Relaxed structures from a DFT study of interstitial Ti in GeSe2 (I-42d)

They can include metastable forms and reference structures, such as a clean host or a free molecule. Learned potentials proposed many of the starting structures, and made any amorphous part.

A periodic cell (Ge16Se32Ti, charge -3, atomic moments summing to 0.8 μB), relaxed in r2SCAN+rVV10 with forces of up to 0.11 eV/Å left:
49
Lattice="-11.5864 0 0 0 -11.5864 0 -5.7932 -5.7932 9.6418" pbc="T T T"
Ge -11.4 -5.699 0.056
Ge -6.173 -11.62 0.257
Se -3.752 -4.729 0.7
Se -1.53 -1.436 0.978
Se -4.481 -10.168 1.169
Se -10.046 -10.2 1.294
Se -7.092 -7.073 1.312
Se -1.296 -7.125 1.294
Se -10.009 -4.291 1.364
Se -7.603 -12.612 1.773
Ge -6.01 -3.009 1.912
Ge -11.636 -2.878 2.349
Ge -11.388 -8.604 2.411
Ge -5.793 -8.661 2.472
Se -4.564 -13.136 3.407
Se -13.154 -4.311 3.449
Se -7.358 -4.438 3.55
Se -12.846 -10.059 3.58
Se -4.246 -7.262 3.597
Se -10.288 -13.086 3.702
Se -10.029 -7.184 3.737
Se -7.177 -9.946 3.913
Ge -3.072 -2.846 4.59
Ge -14.359 -8.689 4.778
Ge -8.721 -3.036 4.791
Ge -8.677 -8.551 5.158
Se -7.329 -13.087 5.844
Se -13.112 -13.176 5.883
Se -4.181 -10.219 5.882
Se -4.359 -4.402 5.857
Se -13.009 -7.2 6.005
Se -10.182 -4.405 6.029
Se -9.835 -10.048 6.601
Se -7.579 -7.164 6.737
Ge -14.392 -11.67 7.188
Ge -14.492 -5.724 7.176
Ge -8.519 -12.084 7.756
Se -10.63 -13.44 7.966
Ge -8.993 -5.331 7.974
Se -6.53 -10.001 8.161
Se -6.869 -15.569 8.252
Se -13.026 -15.889 8.378
Se -15.889 -13.036 8.441
Se -12.985 -10.251 8.445
Se -15.924 -7.152 8.398
Ti -8.658 -8.731 8.662
Se -10.932 -7.601 8.738
Ge -11.364 -11.789 9.423
Ge -5.777 -17.186 9.53

A periodic cell (Ge32Se64Ti, charge -3, atomic moments summing to 0.8 μB), relaxed in r2SCAN+rVV10:
97
Lattice="0 -11.5864 -9.6418 -11.5864 0 -9.6418 11.5864 0 -9.6418" pbc="T T T"
Se -1.457 -10.24 -25.532
Ge -2.805 -8.825 -24.175
Se -4.297 -10.314 -23.07
Se -1.369 -7.476 -22.994
Se 1.403 -10.071 -22.918
Ge 2.79 -11.554 -21.693
Ge -2.637 -6.353 -21.154
Ge 8.464 -11.239 -21.003
Se -4.731 -7.706 -20.937
Se -0.692 -4.195 -20.677
Se -1.481 -10.229 -20.492
Se 4.28 -10.174 -20.499
Se -7.172 -10.124 -20.526
Se 1.586 -7.237 -20.374
Ge -5.543 -6.019 -19.539
Ge -5.759 -11.561 -19.27
Ge 0.167 -5.755 -19.174
Se -3.722 -4.757 -18.633
Se -1.54 -1.471 -18.301
Se 7.129 -10.166 -18.212
Se 1.39 -10.21 -18.066
Se -1.419 -7.227 -18.129
Se -10.073 -10.265 -17.993
Se -4.327 -10.196 -17.975
Se 4.398 -7.171 -18.042
Se -7.08 -7.08 -18.026
Se 1.533 -4.372 -17.809
Ge -11.513 -8.742 -16.887
Ge -5.769 -8.656 -16.868
Ge -0.048 -8.733 -16.898
Ge 5.835 -8.667 -16.888
Ge -0.073 -2.888 -16.93
Ge 5.859 -2.829 -16.758
Se -4.476 -1.585 -15.836
Se 4.341 -10.051 -15.676
Se -10.065 -7.275 -15.708
Se 1.381 -7.271 -15.707
Se 7.322 -7.31 -15.654
Se -4.285 -7.219 -15.719
Se -7.289 -4.348 -15.748
Se -1.487 -4.325 -15.709
Se 1.362 -1.445 -15.691
Se -7.184 -10.112 -15.635
Se -1.484 -10.124 -15.625
Se 4.404 -4.283 -15.577
Ge -3.025 -2.877 -14.6
Ge 2.875 -8.641 -14.484
Ge -8.6 -2.935 -14.5
Ge 2.812 -2.897 -14.471
Ge -8.648 -8.684 -14.44
Ge -2.923 -8.661 -14.412
Ge 8.682 -2.916 -14.162
Se 1.505 -10.135 -13.272
Se -1.458 -7.178 -13.265
Se 4.272 -7.165 -13.312
Se -4.37 -4.364 -13.296
Se -1.5 -1.576 -13.29
Se -7.199 -1.405 -13.327
Se 4.209 -1.387 -13.319
Se -4.326 -10.027 -13.158
Se -7.179 -7.295 -13.205
Se -10.006 -4.377 -13.248
Se 1.421 -4.354 -13.23
Se 7.568 -4.383 -12.678
Ge -2.905 -5.741 -12.056
Ge -2.891 -0.085 -12.109
Ge -8.633 -0.011 -12.059
Ge -8.605 -5.815 -12.02
Ge 2.892 -5.769 -11.98
Se -1.047 -9.881 -11.007
Se 1.387 -7.235 -10.852
Se -10.089 -1.458 -10.87
Se 1.374 -1.472 -10.885
Se -4.306 -7.177 -10.782
Se 4.402 -4.416 -10.766
Se -7.196 -4.321 -10.823
Se -1.452 -4.339 -10.807
Se -4.351 -1.455 -10.832
Ti 8.706 -2.999 -10.681
Se 6.447 -1.835 -10.648
Ge 0.046 -11.503 -9.755
Ge -0.003 -5.781 -9.596
Ge -5.743 -5.719 -9.584
Ge -0.056 -0.079 -9.608
Ge 5.441 -0.093 -9.406
Se 1.407 -4.32 -8.367
Se -7.175 -1.44 -8.395
Se -1.392 -7.209 -8.33
Se -4.307 -4.301 -8.329
Se -1.486 -1.495 -8.35
Se 4.02 -1.141 -7.913
Ge 5.665 -3.033 -7.756
Ge -0.064 -2.946 -7.097
Se -1.502 -4.353 -5.841
Se -4.315 -1.451 -5.811
Se 1.288 -1.516 -5.799
Se -1.742 -1.493 -3.011

A periodic cell (Ge32Se64Ti, charge -3, atomic moments summing to 0.8 μB), relaxed in r2SCAN+rVV10:
97
Lattice="0 -11.5864 -9.6418 -11.5864 0 -9.6418 11.5864 0 -9.6418" pbc="T T T"
Ge 0.128 -11.577 -28.445
Se -1.327 -10.207 -25.742
Ge -2.696 -8.845 -24.321
Se -4.206 -10.296 -23.182
Se -1.326 -7.478 -23.09
Se 1.406 -9.989 -22.957
Ge 2.796 -11.458 -21.74
Ge 8.683 -11.394 -21.489
Ge -2.663 -6.453 -21.239
Se -4.783 -7.792 -21.083
Se -0.669 -4.373 -20.794
Se -7.158 -10.118 -20.61
Se 4.279 -10.039 -20.553
Se -1.478 -10.161 -20.521
Se 1.651 -7.264 -20.412
Ge -5.588 -6.124 -19.661
Ge -5.744 -11.499 -19.315
Ge 0.178 -5.848 -19.2
Ge 5.541 -11.479 -19.146
Se -3.747 -4.899 -18.779
Se -9.868 -9.662 -18.422
Se -1.917 -1.932 -18.284
Se -1.447 -7.272 -18.154
Se 1.391 -10.174 -18.064
Se 7.124 -10.047 -18.104
Se -7.097 -7.105 -18.081
Se -4.314 -10.147 -17.997
Se 4.35 -7.117 -17.985
Se 1.453 -4.442 -17.794
Ge -0.264 -3.042 -16.966
Ge -0.072 -8.737 -16.884
Ge -5.769 -8.636 -16.885
Ge 5.774 -8.599 -16.808
Se -7.239 -4.284 -15.863
Se 1.201 -1.392 -15.947
Se 1.332 -7.284 -15.667
Se -4.308 -7.198 -15.676
Se -10.067 -7.123 -15.662
Se -1.519 -10.13 -15.611
Se -7.188 -10.042 -15.611
Se 4.294 -10.036 -15.625
Se 7.346 -7.284 -15.638
Se 4.348 -4.163 -15.619
Se -4.514 -1.522 -15.647
Se -1.536 -4.429 -15.532
Ge 2.717 -2.721 -14.626
Ge -8.652 -8.57 -14.466
Ge -8.512 -2.884 -14.545
Ge -3.034 -2.885 -14.519
Ge 2.795 -8.658 -14.414
Ge -2.901 -8.617 -14.411
Ge 8.711 -2.966 -14.243
Se 4.218 -7.069 -13.415
Se -7.192 -1.313 -13.358
Se 4.171 -1.319 -13.38
Se -9.966 -4.273 -13.294
Se 1.386 -4.196 -13.339
Se -1.474 -1.563 -13.281
Se -4.331 -10.082 -13.224
Se -7.171 -7.185 -13.235
Se -4.405 -4.345 -13.213
Se 1.438 -10.097 -13.122
Se -1.465 -7.222 -13.15
Se 7.586 -4.399 -12.761
Ge 2.894 -5.579 -12.128
Ge -2.858 -0.045 -12.141
Ge -8.615 -5.742 -12.029
Ge -2.928 -5.729 -12.008
Ge -8.697 -0.059 -11.995
Se 6.962 -1.285 -10.965
Se 1.472 -7.044 -10.931
Se -1.465 -4.263 -10.856
Se -4.324 -1.402 -10.853
Se 1.401 -1.384 -10.921
Se 4.476 -4.393 -10.83
Se -7.239 -4.27 -10.762
Se -4.319 -7.149 -10.709
Ti 8.847 -3.146 -10.669
Se -10.103 -1.405 -10.727
Se -1.393 -10.143 -10.638
Ge 0.027 -5.661 -9.653
Ge -0.05 -0.011 -9.648
Ge -5.781 -5.687 -9.55
Se -1.337 -7.09 -8.382
Se 1.452 -4.203 -8.441
Se -7.16 -1.357 -8.416
Se -1.464 -1.44 -8.383
Se -4.321 -4.269 -8.323
Se 4.153 -1.163 -8.187
Ge 5.859 -2.968 -7.702
Ge 0.217 -8.603 -7.362
Ge -0.001 -2.851 -7.141
Ge -5.732 -2.768 -7.15
Se -1.408 -4.323 -5.894
Se 1.401 -1.441 -5.879
Se -4.255 -1.443 -5.832
Se -1.538 -1.576 -3.141

A periodic cell (Ge16Se32Ti, charge -3, atomic moments summing to 0.8 μB), relaxed in r2SCAN+rVV10 with forces of up to 0.10 eV/Å left:
49
Lattice="-11.5864 0 0 0 -11.5864 0 -5.7932 -5.7932 9.6418" pbc="T T T"
Ge -6.002 -0.175 0.014
Se -4.449 -4.18 0.934
Se -7.292 -7.432 1.026
Se -10.092 -10.166 1.068
Se -1.184 -7.13 1.098
Se -10.095 -4.2 1.241
Se -1.467 -1.444 1.24
Se -4.511 -10.452 1.289
Se -7.423 -1.444 1.377
Ge -5.893 -8.804 2.324
Ge -11.431 -8.63 2.29
Ge -5.784 -2.897 2.397
Ge -11.733 -3.01 2.473
Se -13.095 -10.015 3.279
Se -9.986 -7.088 3.336
Se -4.42 -7.25 3.359
Se -10.258 -13.123 3.634
Se -13.257 -4.317 3.617
Se -7.274 -4.32 3.638
Se -7.287 -10.06 3.75
Se -4.513 -13.132 3.813
Ge -2.923 -8.626 4.589
Ge -8.738 -8.493 4.798
Ge -8.717 -14.459 4.869
Ge -14.458 -14.354 5.229
Se -10.385 -9.901 5.579
Se -4.252 -10.186 5.738
Se -13.109 -7.222 5.852
Se -4.491 -4.57 5.875
Se -10.197 -4.391 5.982
Se -7.52 -12.86 6.091
Se -7.257 -7.168 6.08
Se -12.335 -12.188 6.516
Ge -14.637 -5.885 7.117
Ge -14.287 -11.169 7.283
Ge -8.788 -5.807 7.25
Ge -9.002 -11.735 7.732
Ti -11.113 -10.066 7.987
Se -15.732 -12.876 8.2
Se -13.071 -16.089 8.3
Se -7.128 -10.245 8.357
Se -7.315 -15.994 8.49
Se -10.147 -7.371 8.543
Se -15.954 -7.336 8.472
Se -13.45 -9.593 8.765
Se -9.626 -13.685 9.043
Ge -11.46 -12.246 9.202
Ge -17.138 -11.495 9.529
Ge -5.816 -5.859 9.623

A periodic cell (Ge32Se64Ti, charge -3, atomic moments summing to 0.8 μB), relaxed in r2SCAN+rVV10:
97
Lattice="0 -11.5864 -9.6418 -11.5864 0 -9.6418 11.5864 0 -9.6418" pbc="T T T"
Se -1.518 -10.06 -25.471
Se 1.209 -9.96 -23.297
Se -4.252 -10.166 -23.028
Se -1.437 -7.189 -23.014
Ge -2.868 -5.813 -21.722
Ge -2.74 -11.139 -21.439
Ti 0.496 -10.053 -20.872
Se -7.256 -10.197 -20.518
Se 1.492 -7.274 -20.453
Se -4.308 -7.244 -20.503
Se -1.396 -4.379 -20.542
Se 4.472 -10.306 -20.44
Se -1.796 -9.54 -20.024
Ge -5.726 -5.781 -19.297
Ge 0.023 -5.789 -19.261
Ge 5.762 -5.828 -19.285
Ge -0.017 -0.069 -19.29
Se 1.517 -9.92 -18.365
Se -7.192 -7.258 -18.164
Se -10.165 -10.158 -18.149
Se 4.329 -7.254 -18.058
Se 1.463 -4.289 -18.138
Se -1.436 -1.494 -18.057
Se -4.434 -10.235 -18.044
Se 7.331 -10.142 -17.979
Se -4.255 -4.44 -18.017
Se -1.384 -7.078 -17.901
Ge 0.108 -8.704 -16.98
Ge -5.843 -8.738 -16.886
Ge 5.802 -8.704 -16.889
Ge 5.76 -2.91 -16.886
Ge -0.041 -2.985 -16.805
Ge -5.599 -2.917 -16.752
Se -10.073 -7.127 -15.983
Se -1.405 -10.168 -15.811
Se 4.361 -10.129 -15.656
Se -4.328 -7.346 -15.705
Se 7.191 -7.2 -15.7
Se -7.243 -4.362 -15.738
Se 1.392 -1.467 -15.682
Se -7.327 -10.076 -15.647
Se 1.388 -7.257 -15.56
Se -1.501 -4.331 -15.614
Se 4.317 -4.272 -15.61
Se -4.257 -1.556 -15.458
Ge -2.859 -8.804 -14.526
Ge 2.91 -8.678 -14.47
Ge 8.681 -8.632 -14.542
Ge -8.797 -8.547 -14.543
Ge 8.649 -2.929 -14.472
Ge 2.879 -2.792 -14.397
Ge -2.71 -2.831 -13.966
Se -4.409 -4.602 -13.454
Se -4.34 -10.209 -13.298
Se 1.473 -10.167 -13.296
Se -7.257 -7.23 -13.301
Se -10.136 -4.357 -13.315
Se 1.466 -4.383 -13.331
Se -7.258 -1.484 -13.3
Se -1.502 -7.362 -13.231
Se 4.341 -7.274 -13.195
Se 7.233 -4.353 -13.222
Se 4.105 -1.215 -13.182
Se -0.799 -0.626 -12.587
Ge -3.036 -5.904 -12.131
Ge -8.696 -5.805 -12.109
Ge 2.905 -5.761 -12.06
Ge 8.689 -0.056 -12.074
Ge 2.598 -0.145 -11.538
Se -1.558 -4.402 -10.982
Se -4.251 -1.307 -10.982
Se -1.424 -10.211 -10.899
Se 1.429 -7.205 -10.887
Se 4.392 -4.352 -10.851
Se -10.14 -1.482 -10.88
Se -4.4 -7.324 -10.794
Se -7.299 -4.39 -10.826
Se 7.339 -1.499 -10.796
Se 1.992 -2.114 -10.26
Ge 0.154 -0.668 -10.065
Ge -0.135 -5.825 -9.741
Ge -5.804 -0.077 -9.698
Ge 5.923 -0.034 -9.562
Se -1.531 -7.352 -8.604
Se -4.388 -4.317 -8.499
Se -1.485 -1.563 -8.538
Se -7.27 -1.5 -8.488
Se 1.279 -4.551 -8.346
Se 4.548 -1.504 -8.333
Ge -0.003 -8.651 -7.342
Ge -0.098 -2.951 -7.269
Se 1.418 -1.515 -6.119
Se -1.481 -4.385 -5.984
Se -4.376 -1.476 -6.032
Ge 2.899 -2.919 -4.898
Se -1.468 -1.478 -3.675
Ge 2.886 -0.04 -2.448

A periodic cell (Ge32Se64Ti, charge -1, atomic moments summing to 0.8 μB), relaxed in r2SCAN+rVV10 with forces of up to 0.10 eV/Å left:
97
Lattice="0 -11.5864 -9.6418 -11.5864 0 -9.6418 11.5864 0 -9.6418" pbc="T T T"
Se -1.46 -10.061 -25.366
Ge 2.756 -8.872 -24.165
Ge -2.87 -8.651 -24.074
Se -1.442 -7.194 -22.861
Se 1.315 -10.184 -22.808
Se -4.267 -10.02 -22.766
Ge 2.845 -11.585 -21.654
Ge -2.733 -11.475 -21.653
Ge -8.636 -11.523 -21.605
Ge -2.882 -5.795 -21.605
Se 1.628 -7.253 -20.645
Se 4.34 -10.098 -20.542
Se -1.375 -4.371 -20.46
Se -7.171 -10.12 -20.386
Se -4.327 -7.204 -20.332
Se -1.476 -10.042 -20.235
Ge 0.254 -5.756 -19.392
Ge 5.787 -11.498 -19.288
Ge -5.677 -11.551 -19.199
Ge 0.039 -11.525 -19.197
Ge -5.831 -5.77 -19.168
Ge 5.797 -5.847 -19.236
Se -10.249 -10.073 -18.2
Se -1.152 -7.229 -18.212
Se 1.55 -4.231 -18.148
Se -1.459 -1.461 -18.051
Se 1.593 -10.164 -18.033
Se 7.244 -10.122 -18.036
Se 4.341 -7.229 -17.975
Se -4.429 -10.04 -17.859
Se -7.22 -7.093 -17.791
Se -4.393 -4.531 -17.692
Ge 0.182 -8.673 -16.862
Ge -0.014 -2.942 -16.851
Ge 5.802 -2.929 -16.869
Ge 5.818 -8.669 -16.811
Ge -5.662 -2.703 -16.745
Ge -5.95 -8.837 -16.404
Se -3.458 -7.225 -16.071
Se -7.683 -10.413 -15.872
Se -7.381 -4.162 -15.864
Se -10.203 -7.279 -15.667
Se 1.485 -1.444 -15.748
Se -1.159 -10.179 -15.623
Se 4.4 -10.087 -15.556
Se 1.511 -7.188 -15.591
Se 7.264 -7.211 -15.634
Ti -5.7 -6.302 -15.556
Se -1.403 -4.288 -15.566
Se 4.35 -4.319 -15.621
Se -4.219 -1.437 -15.477
Ge -2.658 -8.748 -14.483
Ge 2.885 -2.851 -14.464
Ge 2.953 -8.625 -14.378
Ge 8.683 -2.929 -14.445
Ge -8.707 -2.822 -14.37
Ge -2.788 -2.913 -13.982
Se -7.098 -7.367 -13.55
Se -4.775 -4.91 -13.575
Se -4.323 -10.095 -13.428
Se -1.222 -0.994 -13.385
Se -10.048 -4.417 -13.273
Se 1.52 -10.094 -13.19
Se 4.38 -7.185 -13.153
Se 1.468 -4.304 -13.236
Se 7.265 -4.34 -13.174
Se -7.219 -1.426 -13.176
Se 4.301 -1.449 -13.189
Se -1.42 -7.353 -13.034
Ge -3.146 -5.974 -12.191
Ge -8.483 -5.835 -12.193
Ge -2.96 -11.559 -12.121
Ge 2.938 -5.693 -12.001
Se -1.712 -4.342 -11.117
Se -1.504 -10.16 -10.896
Se -4.234 -1.371 -10.86
Se 7.179 -1.38 -10.885
Se 1.449 -7.095 -10.808
Se -7.187 -4.391 -10.843
Se 4.418 -4.265 -10.797
Se -10.121 -1.402 -10.838
Se -4.388 -7.366 -10.716
Se 1.484 -1.424 -10.711
Ge -0.191 -5.68 -9.793
Ge 11.507 -0.021 -9.668
Se -1.538 -7.174 -8.541
Se 1.305 -4.32 -8.529
Se -7.167 -1.507 -8.522
Se -4.341 -4.383 -8.414
Se -1.433 -1.395 -8.385
Se 4.43 -1.433 -8.449
Ge -0.077 -8.606 -7.335
Ge -0.03 -2.878 -7.208
Se -1.428 -4.354 -5.987
Se -4.349 -1.489 -6.013
Se 1.434 -1.441 -5.986
Se -1.494 -1.426 -3.637

A periodic cell (Ge16Se32Ti, charge -1, atomic moments summing to 0.8 μB), relaxed in r2SCAN+rVV10 with forces of up to 0.18 eV/Å left:
49
Lattice="-11.5864 0 0 0 -11.5864 0 -5.7932 -5.7932 9.6418" pbc="T T T"
Ge -6.08 -5.743 0.278
Se -3.775 -10.417 0.626
Se -10.142 -4.351 1.045
Se -1.377 -1.323 1.019
Se -1.442 -7.256 1.191
Se -4.445 -4.357 1.33
Se -9.998 -10.138 1.368
Se -7.104 -1.246 1.362
Se -7.529 -7.045 1.494
Ge -5.924 -8.91 2.14
Ge -11.542 -2.814 2.196
Ge -11.573 -8.717 2.409
Ge -5.768 -2.81 2.517
Se -10.079 -12.948 3.382
Se -4.55 -7.339 3.547
Se -12.941 -4.21 3.464
Se -13.085 -10.114 3.576
Se -4.265 -12.971 3.672
Se -10.185 -7.289 3.689
Se -7.351 -10.213 3.766
Se -7.199 -4.243 3.752
Ge -3.007 -8.63 4.698
Ge -8.878 -2.889 4.721
Ge -14.318 -14.395 4.784
Ge -8.723 -8.757 4.892
Se -4.132 -4.376 5.849
Se -13.016 -7.292 5.866
Se -10.3 -10.202 6.017
Se -4.319 -10.139 6
Se -7.322 -7.235 6.041
Se -12.943 -12.978 6.085
Se -10.244 -4.269 6.053
Se -7.584 -13.252 6.349
Ge -14.324 -5.796 7.148
Ge -14.458 -11.521 7.241
Ge -8.893 -11.5 7.342
Ge -8.807 -6.073 7.48
Ti -8.802 -15.193 8.118
Se -10.49 -7.615 8.133
Se -6.406 -15.687 8.158
Se -15.944 -13.029 8.326
Se -7.309 -10.128 8.443
Se -15.715 -7.216 8.439
Se -12.91 -15.999 8.451
Se -13.019 -10.07 8.459
Se -10.276 -12.929 8.636
Ge -11.392 -5.945 9.521
Ge -17.14 -17.299 9.599
Ge -5.821 -11.622 9.561

A periodic cell (Ge16Se32Ti, charge -2), relaxed in r2SCAN+rVV10 with forces of up to 0.11 eV/Å left:
49
Lattice="-11.5864 0 0 0 -11.5864 0 -5.7932 -5.7932 9.6418" pbc="T T T"
Ge -11.429 -0.066 0.034
Se -4.653 -10.085 0.864
Se -7.295 -1.501 1.117
Se -1.105 -7.338 1.216
Se -7.331 -7.147 1.157
Se -9.933 -4.332 1.21
Se -4.384 -4.329 1.231
Se -10.033 -10.386 1.457
Se -1.23 -1.329 1.542
Ge -6.054 -8.772 2.324
Ge -5.775 -2.82 2.406
Ge -11.501 -3.133 2.499
Ge -11.323 -8.533 2.774
Se -2.351 -10.16 3.029
Ti -11.703 -10.996 3.506
Se -4.6 -7.295 3.483
Se -9.739 -7.005 3.54
Se -9.968 -13.202 3.559
Se -4.294 -13.032 3.579
Se -7.237 -4.25 3.624
Se -13.037 -4.395 3.689
Se -7.324 -10.083 3.781
Ge -3.172 -8.734 4.688
Ge -14.524 -14.482 5.039
Ge -8.505 -14.421 5.05
Ge -8.802 -8.592 5.128
Se -12.767 -12.597 5.63
Se -10.96 -10.176 5.566
Se -13.185 -7.386 5.845
Se -4.641 -4.681 5.773
Se -7.065 -7.002 6.004
Se -4.425 -10.124 6.126
Se -10.009 -4.274 6.171
Se -7.138 -13.024 6.266
Ge -14.712 -5.955 7.018
Ge -14.304 -11.455 7.086
Ge -8.724 -11.28 7.139
Ge -8.533 -5.747 7.315
Se -13.218 -16.098 8.155
Se -15.689 -13.023 8.248
Se -10.099 -7.258 8.322
Se -15.93 -7.417 8.445
Se -9.981 -12.951 8.508
Se -13.021 -10.102 8.534
Se -7.028 -10.178 8.608
Se -7.21 -15.944 8.724
Ge -11.743 -5.892 9.417
Ge -17.126 -11.629 9.636
Ge -11.529 -11.63 9.621

A periodic cell (Ge32Se64Ti, charge -2), relaxed in r2SCAN+rVV10:
97
Lattice="0 -11.5864 -9.6418 -11.5864 0 -9.6418 11.5864 0 -9.6418" pbc="T T T"
Ge 0.215 -8.449 -26.1
Ti -0.151 -10.927 -25.409
Ge 2.869 -8.54 -23.824
Se 0.608 -10.117 -23.369
Se -1.464 -7.272 -23.004
Se -4.4 -10.012 -22.643
Ge 2.711 -11.472 -22.024
Ge -2.732 -11.441 -21.775
Ge -2.84 -5.795 -21.733
Ge 8.72 -11.563 -21.613
Se 4.261 -10.15 -20.658
Se 1.565 -7.25 -20.613
Se -4.26 -7.21 -20.479
Se -1.347 -4.405 -20.528
Se -7.234 -10.236 -20.42
Se -1.432 -10.096 -20.333
Ge 5.611 -11.54 -19.402
Ge 0.088 -5.887 -19.348
Ge -5.722 -5.802 -19.249
Ge 5.824 -5.776 -19.192
Se 7.053 -10.099 -18.206
Se -4.278 -10.13 -18.121
Se 1.481 -10.133 -18.051
Se -7.147 -7.278 -18.082
Se -1.371 -7.243 -18.069
Se 1.439 -4.354 -18.135
Se -4.315 -4.321 -18.057
Se 4.295 -7.178 -18.046
Se -10.093 -10.316 -17.821
Se -1.318 -1.259 -17.753
Ge 5.7 -8.672 -16.872
Ge -5.801 -8.803 -16.83
Ge 0.037 -8.721 -16.841
Ge -0.003 -3.047 -16.786
Ge 5.848 -2.898 -16.819
Se 9.187 -10.087 -16.055
Se -9.679 -6.98 -15.822
Se 1.612 -1.609 -15.755
Se -4.297 -7.315 -15.725
Se -7.226 -4.311 -15.744
Se 4.342 -4.349 -15.693
Se -4.312 -1.47 -15.654
Se 4.321 -10.158 -15.643
Se -1.419 -10.135 -15.616
Se 1.429 -7.275 -15.574
Se 6.982 -7.153 -15.574
Se -1.487 -4.367 -15.574
Se -7.236 -10.071 -15.494
Ge -8.636 -2.896 -14.473
Ge -2.882 -8.697 -14.422
Ge 2.901 -8.723 -14.404
Ge 8.453 -8.6 -14.419
Ge 3.032 -2.959 -14.297
Ge -2.9 -2.863 -14.229
Se -1.209 -1.026 -13.597
Se -6.965 -6.954 -13.296
Se -4.475 -4.586 -13.336
Se -7.192 -1.44 -13.272
Se 1.471 -10.164 -13.179
Se -4.309 -10.129 -13.184
Se -1.483 -7.269 -13.16
Se 4.317 -7.268 -13.181
Se 1.475 -4.398 -13.225
Se -10.022 -4.294 -13.174
Se 7.288 -4.326 -13.238
Se 4.409 -1.597 -13.055
Ge -2.986 -5.824 -12.002
Ge 2.878 -5.835 -11.963
Ge -8.49 -5.728 -12.04
Ge -8.659 -0.063 -12.031
Se -4.145 -1.44 -11.007
Se -1.482 -4.363 -10.869
Se -10.156 -1.522 -10.891
Se 4.372 -4.401 -10.809
Se 1.499 -1.413 -10.81
Se 7.263 -1.386 -10.763
Se -1.387 -10.162 -10.727
Se 1.403 -7.225 -10.749
Se -4.276 -7.261 -10.639
Se -7.236 -4.285 -10.645
Ge -5.616 -0.049 -9.71
Ge -0.06 -5.771 -9.556
Ge -11.46 -0.016 -9.591
Ge 0.064 -0.029 -9.637
Se 1.416 -4.257 -8.486
Se 4.3 -1.492 -8.519
Se -7.084 -1.431 -8.463
Se -4.294 -4.344 -8.356
Se -1.338 -7.293 -8.282
Se -1.425 -1.365 -8.337
Ge 5.813 -2.827 -7.258
Ge 0.012 -2.85 -7.204
Se -1.394 -4.303 -5.962
Se -4.333 -1.433 -5.959
Se 1.479 -1.439 -5.985
Ge -2.86 -2.863 -4.783
Se -1.434 -1.429 -3.55

A periodic cell (Ge16Se32Ti, charge -2), relaxed in r2SCAN+rVV10 with forces of up to 0.12 eV/Å left:
49
Lattice="-11.5864 0 0 0 -11.5864 0 -5.7932 -5.7932 9.6418" pbc="T T T"
Ge -5.924 -5.797 0.029
Ge -11.609 -5.835 0.381
Se -10.095 -10.136 0.84
Se -7.099 -1.551 0.922
Se -1.568 -1.575 0.859
Se -7.364 -7.253 1.21
Se -4.417 -4.42 1.216
Se -4.352 -10.124 1.324
Se -1.374 -7.51 1.527
Se -10.377 -4.266 1.644
Ge -5.792 -2.883 2.346
Ge -11.449 -9.121 2.459
Ge -5.814 -8.561 2.464
Ge -11.949 -2.626 2.688
Se -9.327 -12.428 3.066
Se -7.187 -10.251 3.445
Se -13.473 -4.366 3.45
Se -12.666 -10.86 3.559
Se -7.33 -4.197 3.622
Se -4.495 -13 3.686
Se -10.171 -7.62 3.8
Se -4.712 -7.035 3.823
Ge -2.854 -8.584 4.393
Ti -11.113 -12.501 4.606
Ge -8.496 -14.018 4.678
Ge -3.132 -2.992 4.833
Ge -8.612 -9.03 4.879
Se -10.486 -14.724 5.637
Se -4.35 -10.009 5.917
Se -13.087 -7.147 5.894
Se -13.291 -13.153 6.182
Se -7.027 -12.96 6.224
Se -10.113 -10.523 6.19
Se -4.452 -4.315 6.242
Se -7.296 -7.85 6.345
Ge -8.807 -5.86 6.653
Ge -14.677 -11.407 7.231
Ge -14.444 -5.825 7.217
Ge -8.607 -11.829 7.552
Se -7.282 -16.123 8.134
Se -13.027 -10.118 8.34
Se -10.066 -7.18 8.33
Se -12.985 -15.919 8.429
Se -15.906 -7.286 8.384
Se -15.933 -12.902 8.606
Se -10.168 -13.162 8.755
Se -7.345 -10.277 8.807
Ge -5.896 -5.857 9.457
Ge -11.445 -5.764 9.532
